When Cu2O4Se [#9] is calculated with r2SCAN+U, the maximum atomic magnetic moment μ_max is 0.68 μB, the saturation magnetisation μ_0M_s is 0.00 T and the E(lowest non-FM order) − E(FM) is -11 meV per magnetic atom. Measurements on Cu2O4Se (P213) find a saturation moment per atom of 0.151 μB (single crystal, 5 K, magnetometry). Measurements on Cu2O4Se (cubic chiral, P213) find an ordered moment of 0.92 μB (for Cu, 20 K, neutron powder diffraction).
We ran r²SCAN on ScMn4C3 [P4/mmm] and found that its maximum atomic magnetic moment μ_max is 1.86 μB, its saturation magnetisation μ_0M_s is 1.08 T, its absolute spin polarisation at the Fermi level is 21 % and its E(lowest non-FM order) − E(FM) is 10 meV per magnetic atom.
When Ni4VO7B [#10] is calculated with HSE06, the maximum atomic magnetic moment μ_max is 1.72 μB, the saturation magnetisation μ_0M_s is 0.00 T and the E(lowest non-FM order) − E(FM) is -42 meV per magnetic atom.
When W4YB [#59] is calculated with r²SCAN (remark: the magnetic order is undecided), the maximum atomic magnetic moment μ_max is 0.07 μB, the saturation magnetisation μ_0M_s is 0.01 T and the absolute spin polarisation at the Fermi level is 2 %.
When ZrFeO4 [#2] is calculated with r2SCAN+U (remark: the magnetic order is undecided), the maximum atomic magnetic moment μ_max is 3.94 μB, the saturation magnetisation μ_0M_s is 0.09 T and the E(lowest non-FM order) − E(FM) is -123 meV per magnetic atom.
We ran r2SCAN+rVV10 on SiN2O7 [#2] (remark: the magnetic order is undecided) and found that its maximum atomic magnetic moment μ_max is 0.57 μB, its saturation magnetisation μ_0M_s is 0.09 T and its E(lowest non-FM order) − E(FM) is 0.0 meV per magnetic atom.
When Sc5C3As [#63] is calculated with r²SCAN (remark: the magnetic order is undecided), the maximum atomic magnetic moment μ_max is 0.16 μB, the saturation magnetisation μ_0M_s is 0.00 T, the absolute spin polarisation at the Fermi level is 0.00 % and the E(lowest non-FM order) − E(FM) is -1 meV per magnetic atom.
We ran r²SCAN on Ag3V4Ba3 [#160] and found that its maximum atomic magnetic moment μ_max is 1.98 μB, its saturation magnetisation μ_0M_s is 0.18 T and its absolute spin polarisation at the Fermi level is 24 %.
When Co2Fe6VO8(PO4)3 [C2] is calculated with r2SCAN+U, the maximum atomic magnetic moment μ_max is 3.95 μB, the saturation magnetisation μ_0M_s is 0.00 T and the E(lowest non-FM order) − E(FM) is -66 meV per magnetic atom.
We ran r²SCAN on V2HfCr4Sc2Ba4As2O8 [#123] (remark: the magnetic order is undecided) and found that its maximum atomic magnetic moment μ_max is 2.68 μB, its saturation magnetisation μ_0M_s is 0.26 T and its absolute spin polarisation at the Fermi level is 25 %.
We ran PBEsol on FeLiAs [#129] and found that its maximum atomic magnetic moment μ_max is 1.14 μB, its saturation magnetisation μ_0M_s is 0.00 T, its absolute spin polarisation at the Fermi level is 0.00 % and its E(lowest non-FM order) − E(FM) is -31 meV per magnetic atom.
We ran r²SCAN on Lu12Mo4Fe18CoAl [P-3m1] and found that its maximum atomic magnetic moment μ_max is 2.59 μB, its saturation magnetisation μ_0M_s is 0.00 T, its absolute spin polarisation at the Fermi level is 0.00 % and its E(lowest non-FM order) − E(FM) is -90 meV per magnetic atom.
We ran r²SCAN on In4FeSi5 [#156] (remark: the magnetic order is undecided) and found that its maximum atomic magnetic moment μ_max is 0.74 μB, its saturation magnetisation μ_0M_s is 0.00 T and its absolute spin polarisation at the Fermi level is 1 %.
We ran r2SCAN+rVV10 on Tm4LuOsTe4 [P-1] (remark: 4f moments left out) and found that its maximum atomic magnetic moment μ_max is 0.05 μB and its absolute spin polarisation at the Fermi level is 20 %.
When FeCoPt2 [P4/mmm] is calculated with r²SCAN, the maximum atomic magnetic moment μ_max is 3.37 μB, the saturation magnetisation μ_0M_s is 1.27 T, the absolute spin polarisation at the Fermi level is 34 % and the E(lowest non-FM order) − E(FM) is 22.2 meV per magnetic atom.
We ran r²SCAN on Cr3CoTe6 [#162] and found that its maximum atomic magnetic moment μ_max is 3.26 μB, its saturation magnetisation μ_0M_s is 0.43 T, its absolute spin polarisation at the Fermi level is 80 % and its E(lowest non-FM order) − E(FM) is 45 meV per magnetic atom.
We ran r²SCAN on Zn2VHf [#31] and found that its maximum atomic magnetic moment μ_max is 2.39 μB, its saturation magnetisation μ_0M_s is 0.00 T, its absolute spin polarisation at the Fermi level is 0.00 % and its E(lowest non-FM order) − E(FM) is -11 meV per magnetic atom.
We ran r²SCAN on Tc8Sr7O24 [#115] and found that its maximum atomic magnetic moment μ_max is 1.27 μB, its saturation magnetisation μ_0M_s is 0.00 T, its absolute spin polarisation at the Fermi level is 0.00 % and its E(lowest non-FM order) − E(FM) is -332 meV per magnetic atom.
When Mn7Ta2Zr4 [#166] is calculated with r²SCAN (remark: the magnetic order is undecided), the maximum atomic magnetic moment μ_max is 3.19 μB, the saturation magnetisation μ_0M_s is 0.14 T and the absolute spin polarisation at the Fermi level is 4 %.
When BiAlMnSc2 [#1] is calculated with r2SCAN+rVV10, the maximum atomic magnetic moment μ_max is 3.73 μB, the saturation magnetisation μ_0M_s is 0.00 T and the absolute spin polarisation at the Fermi level is 0.00 %.
We ran r²SCAN on Ba5Zr2P3 [Imma] (remark: the magnetic order is undecided) and found that its maximum atomic magnetic moment μ_max is 0.36 μB, its saturation magnetisation μ_0M_s is 0.00 T, its absolute spin polarisation at the Fermi level is 0.00 % and its E(lowest non-FM order) − E(FM) is -1 meV per magnetic atom.
When ScRuSn2 [P-3m1] is calculated with r²SCAN (remark: the magnetic order is undecided), the maximum atomic magnetic moment μ_max is 0.32 μB, the saturation magnetisation μ_0M_s is 0.03 T, the absolute spin polarisation at the Fermi level is 11 % and the E(lowest non-FM order) − E(FM) is 0.0 meV per magnetic atom.
When Yb2MnFeO6 [P21/c] is calculated with r²SCAN (remark: the magnetic order is undecided), the maximum atomic magnetic moment μ_max is 3.78 μB, the saturation magnetisation μ_0M_s is 0.22 T and the E(lowest non-FM order) − E(FM) is -51 meV per magnetic atom.
When Fe6Ca5O14 [#148] is calculated with r²SCAN, the maximum atomic magnetic moment μ_max is 3.54 μB, the saturation magnetisation μ_0M_s is 0.00 T and the E(lowest non-FM order) − E(FM) is -175 meV per magnetic atom.
When Co2Ni4B [P4/nbm] is calculated with r²SCAN (remark: the magnetic order is undecided), the maximum atomic magnetic moment μ_max is 2.07 μB, the saturation magnetisation μ_0M_s is 0.88 T, the absolute spin polarisation at the Fermi level is 40 % and the E(lowest non-FM order) − E(FM) is 0.0 meV per magnetic atom.
We ran r²SCAN on PbPdNd2 [#140] (remark: 4f moments left out) and found that its maximum atomic magnetic moment μ_max is 0.10 μB, its saturation magnetisation μ_0M_s is 0.08 T and its absolute spin polarisation at the Fermi level is 2 %.
When Fe3W [#63] is calculated with r²SCAN, the maximum atomic magnetic moment μ_max is 2.80 μB, the saturation magnetisation μ_0M_s is 1.43 T, the absolute spin polarisation at the Fermi level is 22 % and the E(lowest non-FM order) − E(FM) is 79 meV per magnetic atom.
When PtSr3N2S2 [#2] is calculated with r²SCAN, the maximum atomic magnetic moment μ_max is 0.27 μB, the saturation magnetisation μ_0M_s is 0.00 T and the absolute spin polarisation at the Fermi level is 0.00 %.
When FeMgSc2 [#139] is calculated with r²SCAN, the maximum atomic magnetic moment μ_max is 2.73 μB, the saturation magnetisation μ_0M_s is 0.20 T, the absolute spin polarisation at the Fermi level is 3 % and the E(lowest non-FM order) − E(FM) is 19 meV per magnetic atom.
We ran r²SCAN on Cu3InO6 [C2/m] (remark: the magnetic order is undecided) and found that its maximum atomic magnetic moment μ_max is 0.62 μB, its saturation magnetisation μ_0M_s is 0.14 T, its absolute spin polarisation at the Fermi level is 42 % and its E(lowest non-FM order) − E(FM) is -22 meV per magnetic atom.
When BeCu2O3 [#115] is calculated with r2SCAN+U, the maximum atomic magnetic moment μ_max is 0.58 μB, the saturation magnetisation μ_0M_s is 0.00 T and the E(lowest non-FM order) − E(FM) is -38 meV per magnetic atom.
We ran r²SCAN on Cu2PtRuO5 [P-1] (remark: the magnetic order is undecided) and found that its maximum atomic magnetic moment μ_max is 0.82 μB, its saturation magnetisation μ_0M_s is 0.06 T and its absolute spin polarisation at the Fermi level is 48 %.